First-principles data

LDA predicts that ordered Mg$_{0.5}$Hg$_{0.5}$Al$_{2}$O$_{4}$ [F$\bar{4}$3m] has a calculated band gap E$_{g}$ of 2.49 eV.

PBE gives SnCdZn$_{4}$O$_{6}$ [Cm] an avg. NN distance at the Sn site (4 neighbors) of 2.275 Å.

PBE predicts that TaVN$_{2}$ [P4/mmm] (in the TaNbN$_{2}$ lattice) has an average Fermi velocity of 4.291 10⁵ m/s.

PBEsol gives MoNbAg2Al4 [Pmm2] (-1.6% biaxial strain in the (100) plane) an average DOS within approximately ±0.2 eV of the Fermi level of 0.608 states/eV per atom, a strain energy per atom of 3.801 meV/atom and an average of the two in-plane principal stresses (tension taken as positive) of -2.344 GPa.

LDA gives ZrCo6Ge6 [P6/mmm] an average DOS within approximately ±0.4 eV of the Fermi level of 0.717 states/eV per atom.

optB88-vdW gives SnCuO$_{2}$ [P4mm] a softest optical mode frequency at q = 0 (negative if unstable) of 154.3 1/cm.

r2SCAN predicts that monoclinic gadolinia [C2/m] (remark: doubtful: it includes the strain energy of another functional's geometry) has an E$_{form}$ of -3.75 eV atom⁻¹. When it is measured, the formation enthalpy is -1824 kJ/mol (powder, 298 K, solution calorimetry).

rVV10 predicts that cadmium chloride [R$\bar{3}$m] has a second-order elastic constant C$_{33}$ of 27.57 GPa and a second-order elastic constant C$_{44}$ of 7.24 GPa.

r2SCAN predicts that ordered Zn$_{0.5}$Cd$_{0.5}$Te [P$\bar{4}$m2] (4.5 GPa) has a lattice constant a of 4.332 Å, a c-axis length of 6.234 Å, a theoretical density of 6.146 g cm⁻³, an average nearest-neighbour interatomic distance of 2.632 Å, a shortest Cd nearest-neighbour distance of 2.747 Å and a distance from cadmium to the furthest atom in its first coordination sphere of 2.747 Å.

SevenNet-l3i5 (machine-learned potential) predicts that ZnAl2PbO6 [P-6m2] has a volume per atom of 11.9 Å³ per atom.

r2SCAN predicts that a free-standing 2D crystal of bismuth(III) selenide has a CBM depth below vacuum of 5.03 eV.

optB88-vdW predicts that Zn$_{6}$SSe$_{3}$Te$_{2}$ [P3m1] has a softest optical mode frequency at q = 0 (negative if unstable) of 26.26 1/cm.

r2SCAN gives ZnSnCu$_{2}$O$_{4}$ [I4mm] an average DOS within approximately ±0.2 eV of the Fermi level of 0.256 states/eV per atom.

PBE predicts that Mn3SnC [Pm-3m] (on the lattice of Mn3GeC) has an average nearest-neighbour interatomic distance of 2.052 Å and an avg. NN distance at the Sn site (12 neighbors) of 2.680 Å.

LAK predicts that B2 WMo [Pm-3m] (at 6 GPa) has an average DOS within approximately ±0.2 eV of the Fermi level of 0.436 states/eV per atom and an average Fermi velocity of 6.849 10⁵ m/s.

PET-MAD-S 1.6 (machine-learned potential) predicts that NbNi$_{9}$Al$_{2}$ [P4/mmm] (+0.75% [100] uniaxial strain) has a strain energy per atom of 0.392 meV/atom and a σ$_{uniaxial}$ (tensile > 0) of 1.459 GPa.

PBEsol gives Nb$_{2}$WCrN$_{4}$ [Amm2] (biaxial ε$_{∥}$ = -1%, (001) plane) a distance from nitrogen to the furthest atom in its first coordination sphere of 2.198 Å and an ε$_{zz}$ (z normal to the (001) plane) of 0.568 %.

PBE predicts that ordered Sn$_{0.25}$Si$_{0.75}$O$_{2}$ [C2/m] (+2% [010] uniaxial strain) has a volume per atom of 9.1 Å³ per atom.

PBEsol gives ordered Sn$_{0.25}$Ge$_{0.75}$S$_{0.25}$Se$_{0.75}$ [R3m] (remark: doubtful) a harmonic mean of the directional hole effective masses of 0.344 m₀.

PBE predicts that PtAuIn2Ge2 [R-3m] (+1.6% uniaxial strain along [11-20], other dimensions held) has an average DOS within approximately ±0.2 eV of the Fermi level of 0.401 states/eV per atom, a strain energy per atom of 1.423 meV/atom and a σ$_{uniaxial}$ (tensile > 0) of 1.497 GPa.

r2SCAN gives ordered Hf$_{0.75}$Zr$_{0.25}$SSe [P3m1] (biaxial ε$_{∥}$ = +2.4%, (0001) plane) a m$_{e}$* of 0.67 m₀.

PBE predicts that bcc barium has an average DOS within approximately ±0.2 eV of the Fermi level of 1.257 states/eV per atom, an average Fermi velocity of 3.711 10⁵ m/s, a VRH shear modulus G of 5.36 GPa, a Hill-averaged Young's modulus of 13.29 GPa, a second-order elastic constant C$_{11}$ of 11.18 GPa and a second-order elastic constant C$_{12}$ of 7.20 GPa. In the lab, Ba (Im-3m) shows a shear modulus of 4.9 GPa (bcc), a Young's modulus of 12.4 GPa (BCC, 298 K), a C11 of 12.6 GPa (single crystal) and a C12 of 8 GPa (single crystal).

PBE gives La$_{4}$InSnSi$_{4}$ [P4/m] (remark: without LO-TO splitting) an ω$_{max}$(Γ) of 369 1/cm.

PBEsol predicts that cesium strontium chloride [Cm] (-1.5% [100] uniaxial strain) has a volume per atom of 35.5 Å³ per atom.

GFN1-xTB (tight binding) gives HfSi$_{3}$C$_{4}$ [R3m] (remark: doubtful: the cell is unstable against strain in DFT) a second-order elastic constant C$_{44}$ of 10.43 GPa and a ν$_{H}$ of 0.369.

PBE predicts that CsCl-type AuMg has an average DOS within approximately ±0.2 eV of the Fermi level of 0.280 states/eV per atom.

PBE gives Ca$_{3}$PF$_{3}$ [Pm$\bar{3}$m] a second-order elastic constant C$_{44}$ of 27.63 GPa, a ν$_{H}$ of 0.216, a longitudinal sound speed in the polycrystalline material of 6.320 km s⁻¹, an aggregate shear-wave velocity V$_{S}$ of 3.803 km s⁻¹ and a Debye characteristic temperature from elastic data of 451.8 K.

MACE-MPA-0 (machine-learned potential) predicts that CrVO$_{3}$ [R32] has a bulk modulus B of 205 GPa.

revPBE predicts that aluminium fluoride [R$\bar{3}$c] (in the RhF$_{3}$ lattice) has a calculated band gap E$_{g}$ of 7.03 eV. In the lab, unstrained AlF3 (R-3c) shows a band gap of 11.0 eV (approximate value).

MACE-MPA-0 (machine-learned potential) predicts that VMn$_{3}$O$_{8}$ [Pmmm] (biaxial ε$_{∥}$ = +1%, (010) plane) has a volume per atom of 10.2 Å³ per atom.

PBEsol+U gives hafnium germanate [I4$_{1}$md] a calculated E$_{g}$ (direct) of 1.678 eV.

revTPSS gives Si$_{5}$C [I$\bar{4}$m2] an average DOS within approximately ±0.2 eV of the Fermi level of 0.055 states/eV per atom.